tetragonal ordered Hf<sub>0.5</sub>Zr<sub>0.5</sub>C (space group P4/mmm), -4.5% uniaxial strain along [100] by PET-OMAD-S (machine-learned potential) => volume 12.2 Å³/atom
monoclinic RuNiGeSi (space group P2<sub>1</sub>/m), +4.5% biaxial strain in the (010) plane by PET-OMat-S (machine-learned potential) => volume 14.3 Å³/atom
tetragonal SnCd<sub>2</sub>Se<sub>3</sub> (space group I4/mmm) by PBE => volume 25.0 Å³/atom
orthorhombic MgZnCu (space group Imma) by PBE => volume 15.6 Å³/atom
tetragonal PbSiGe<sub>2</sub> (space group P-4m2), -0.5% biaxial strain in the (001) plane by rev-vdW-DF2 => volume 26.8 Å³/atom
orthorhombic Si<sub>2</sub>CN<sub>4</sub> (space group Aea2), -2.4% biaxial strain in the (001) plane by PBEsol => volume 12.8 Å³/atom
orthorhombic CuNiVO<sub>4</sub> (space group Cmcm) by PBE+U => volume 11.2 Å³/atom
rhombohedral ordered Ga<sub>0.6</sub>Al<sub>0.4</sub>Sb (space group R3m), at 1.5 GPa by PET-OMat-S+D3(BJ) (machine-learned potential) => volume 28.2 Å³/atom
tetragonal Na<sub>2</sub>Ti<sub>2</sub>Sb<sub>2</sub>O (space group I4/mmm), +2.4% biaxial strain in the (110) plane by PBE => volume 21.4 Å³/atom; vs observed: unstrained Na2Ti2Sb2O (I4/mmm): volume = 20.40 Å³/atom (diffraction)
rhombohedral ordered PbSe<sub>0.5</sub>Te<sub>0.5</sub> (space group R-3m) by PET-OMAD-S (machine-learned potential) => volume 30.9 Å³/atom
orthorhombic AlB<sub>3</sub>N<sub>4</sub> (space group Pmm2) by PET-OMAD-S+D3(BJ) (machine-learned potential) => volume 9.6 Å³/atom
rhombohedral ScInO<sub>3</sub> (space group R32), +0.8% uniaxial strain along [11-20] by PET-OMAD-S (machine-learned potential) => volume 12.2 Å³/atom
BiMnO3 (space group P4mm) by PBEsol => volume 11.9 Å³/atom
rhombohedral ordered HgS<sub>0.2</sub>Te<sub>0.8</sub> (space group R3m) by r2SCAN => volume 33.6 Å³/atom
trigonal In<sub>3</sub>Ga<sub>2</sub>AlN<sub>6</sub> (space group P3m1) by GFN1-xTB (tight binding) => volume 14.9 Å³/atom
orthorhombic TiSi<sub>2</sub>O<sub>6</sub> (space group C222), at 12 GPa by PBE => volume 14.5 Å³/atom